Computed values

Q: What does DFT-PBE give for Rh3Cu (Pmmm)?
A: The formation enthalpy is 0.05 eV/atom.

Q: What does PET-OMat-S (machine-learned potential) give for Pd2Zn3 (P4/mmm)?
A: The volume is 14.6 Å³ per atom.

Q: What does MEAM (force field) give for Fe3Co4Ni5 (P2/m)?
A: The lowest zone-center optical phonon frequency (negative if imaginary) is 108.8 1/cm.

Task: estimate the DFT-PBEsol result for LiSrGaP2 (I-4m2) (+2% axial strain along [110] at fixed cross-section) (remark: without LO-TO splitting).
Answer: highest optical phonon frequency at Γ 439 1/cm

Q: What does DFT-PBE give for NaLaW2Se8 (I-4)?
A: The direction-averaged hole mass mh (harmonic mean) is 0.978 mₑ.

Q: What does DFT-PBEsol give for InScN2 (P3m1)?
A: The static relative permittivity is 13.0.

Q: What does PET-OMAD-S+D3(BJ) (machine-learned potential) give for rhombohedral LaGaO3 (R-3c) (+2.4% biaxial strain in the (0001) plane)?
A: The lowest zone-center optical phonon frequency (negative if imaginary) is 98.87 1/cm.

Q: What does DFT-PBEsol give for Hf5ZrN6 (P-62m) (+2.25% uniaxial strain along [0001])?
A: The mean density of states in a window of roughly ±0.4 eV centred on EF is 0.291 states/eV per atom.

Q: What does DFT-PBEsol give for a sheet of LuLaTe6 (+1.2% biaxial strain in its plane)?
A: The E_strain is 3.980 meV atom⁻¹ and the mean in-plane 2D stress (positive = tensile) is 2.151 N/m.

Task: estimate the r²SCAN+rVV10 result for Hf2SnGeO8 (Immm) (-0.8% biaxial strain in the (001) plane).
Answer: electron effective mass m* 0.38 mₑ

Q: What does DFT-PBE give for Zr4CdSnC2 (P-6m2)?
A: The mean density of states in a window of roughly ±0.2 eV centred on EF is 0.472 states/eV per atom.

Q: What does DFT-PBEsol give for Cd3Hg3S4Se2 (Cm) (+0.8% [100] uniaxial strain)?
A: The length of lattice vector a is 22.06 Å, the b is 4.188 Å, the length of lattice vector c is 6.832 Å, the volumetric mass density is 6.448 g/cc, the mean nearest-neighbor separation is 2.555 Å and the minimum distance from Se to its nearest neighbors is 2.621 Å.

Task: estimate the DFT-PBEsol result for Co3GeSi2 (Cmmm) (+1% (010) biaxial strain).
Answer: length of lattice vector a 4.026 Å, b 11.89 Å, length of lattice vector c 2.788 Å, volumetric mass density 7.603 g/cc, mean nearest-neighbor separation 2.385 Å and minimum distance from Si to its nearest neighbors 2.358 Å

Task: estimate the rev-vdW-DF2 result for Ti2NbN3 (Pmmn).
Answer: formation enthalpy -1.75 eV/atom

Task: estimate the DFT-PBEsol result for Al2Ga2PAs3 (Cm).
Answer: volume 22.1 Å³ per atom

Q: What does DFT-PBE give for SnSiO4 (C2)?
A: The minimum distance from Si to its nearest neighbors is 1.622 Å and the distance from silicon to the furthest atom in its first coordination sphere is 1.642 Å.

Task: estimate the DFT (LDA) result for ScMnCo (Imma) (remark: not the ground state).
Answer: mean density of states in a window of roughly ±0.2 eV centred on EF 1.093 states/eV per atom, spin polarization near the Fermi level 12.29 % and maximum spin magnetic moment on a single atom 0.618 μ_B

Task: estimate the DFT-PBEsol result for Ir2Hg2O7 (Fd-3m) (remark: doubtful: the average over energy may be far from the value at the Fermi level itself, and can even change the other way).
Answer: mean density of states in a window of roughly ±0.4 eV centred on EF 0.587 states/eV per atom

Q: What does DFT-PBE give for Zn3S2Se (P3m1) (+1.2% (11-20) biaxial strain)?
A: The out-of-plane strain normal to (11-20) is -0.813 %.

Q: What does PBE0@PBE give for zinc blende AlAs (F-43m) (-4.5% (001) biaxial strain)?
A: The calculated direct gap Eg,dir is 3.407 eV.
In experiments on unstrained AlAs (F-43m), the smallest direct gap is 3.0 eV (298 K).

Task: estimate the DFT-PBEsol result for Ga6AlP2As5 (Cm) (+0.5% [100] uniaxial strain).
Answer: calculated electronic band gap 0.66 eV

Task: estimate the DFT-PBE result for ZrMn6GaSn5 (P-6m2).
Answer: maximum spin magnetic moment on a single atom 2.340 μ_B

Task: estimate the DFT-PBE result for Ga3AlN4 (Cm) (-2% (010) biaxial strain).
Answer: length of lattice vector a 11.53 Å, b 3.238 Å, length of lattice vector c 5.421 Å, volumetric mass density 5.430 g/cc, mean nearest-neighbor separation 1.917 Å and minimum distance from Al to its nearest neighbors 1.889 Å

Task: estimate the SCAN result for wurtzite MgO (P63mc) (-1.5% (11-20) biaxial strain).
Answer: volume 11.5 Å³ per atom
Experiment gives unstrained MgO (Fm-3m) a volume of 9.35 Å³/atom (300 K, diffraction).